First-principles data

triclinic SbAs$_3$S$_6$ (space group P$\bar{1}$, #2) was studied in HSE06, where its calculated E$_g$ (direct) equals 2.81 eV. Within PBEsol, tetragonal ordered Zr$_{0.5}$Ti$_{1.5}$As (space group I4mm, #107) is found to have a cell volume per atom of 16.4 A^3/atom. calcium tin nitride (CaSnN2) (space group R-3m, No. 166) was studied in G0W0 with spin-orbit coupling, where its calculated band gap equals 2.84 eV. When it is measured, the band gap is 2.3 eV (UV-vis diffuse reflectance). rhombohedral Rb$_5$BrF$_4$ (space group R$\bar{3}$m, #166) was studied in a fit to the RPA's screening (on r²SCAN's bands), where its screening wave vector equals 1.32 Å⁻¹.